Computed values

tetragonal Mn2FeGa (space group I-4m2) | r2SCAN | net magnetic moment μ 0.24 μ_B/atom; vs measured: Mn2FeGa (tetragonal Heusler (D0_22-type), I4/mmm): saturation moment per atom 0.1775 μB (5 K, magnetometry)
Sr3NiO4 (space group C2/m) | r²SCAN+U | net magnetic moment μ 0.00 μ_B/atom
InCr2BS6 (space group Pna2_1) | r²SCAN+rVV10 | net magnetic moment μ 0.00 μ_B/atom
Ta4Nb2Mn7 (space group R-3m) | r2SCAN | net magnetic moment μ 0.00 μ_B/atom
GaCl2F (space group P-1) | r²SCAN+rVV10 | net magnetic moment μ 0.00 μ_B/atom
YNiHfN3 (space group R3m) | r2SCAN | net magnetic moment μ 0.00 μ_B/atom
TlFeTe2 (space group C2/m) | r²SCAN+rVV10 | net magnetic moment μ 0.00 μ_B/atom
titanium(III) oxide (space group Immm) | HSE06 | net magnetic moment μ 0.00 μ_B/atom
Fe7Al (space group R-3m) | r2SCAN | net magnetic moment μ 2.26 μ_B/atom
Nb2Ni3P4 (space group P-3m1) | r2SCAN | net magnetic moment μ 0.00 μ_B/atom
SrHf2CoP4 (space group Cmcm) | r2SCAN | net magnetic moment μ 0.00 μ_B/atom
MgInMoO4 (space group Imma) | r²SCAN+U | net magnetic moment μ 0.00 μ_B/atom
Mn2Pd (space group Fd-3m) | r2SCAN | net magnetic moment μ 0.00 μ_B/atom
Sr4CuO5 (space group C2/m) | r2SCAN | net magnetic moment μ 0.00 μ_B/atom
Li2Cu2O3 (space group P2/m) | r2SCAN | net magnetic moment μ 0.00 μ_B/atom
MnGaO2(BO3) (space group P2_1/c) | r²SCAN+U | net magnetic moment μ 0.00 μ_B/atom
Cs3Fe3Ru4O16 (space group P-43m) | r²SCAN+U | net magnetic moment μ 0.12 μ_B/atom
RbN (space group P-1) | r2SCAN | net magnetic moment μ 0.00 μ_B/atom
TaBF8 (space group P-1) | r²SCAN+rVV10 | net magnetic moment μ 0.00 μ_B/atom
Cu2HgSe2 (space group P2_1/c) | r²SCAN+rVV10 | net magnetic moment μ 0.00 μ_B/atom
Pd3C2 (space group C2/m) | r2SCAN (remark: the magnetic order is undecided) | net magnetic moment μ 0.09 μ_B/atom
Nd2PdPb (space group C2/c) | r2SCAN (remark: 4f moments left out) | net magnetic moment μ 0.00 μ_B/atom
Ru3GaGe2 (space group P4/mmm) | r2SCAN | net magnetic moment μ 0.00 μ_B/atom
Be8SiC5 (space group I-4m2) | r2SCAN | net magnetic moment μ 0.00 μ_B/atom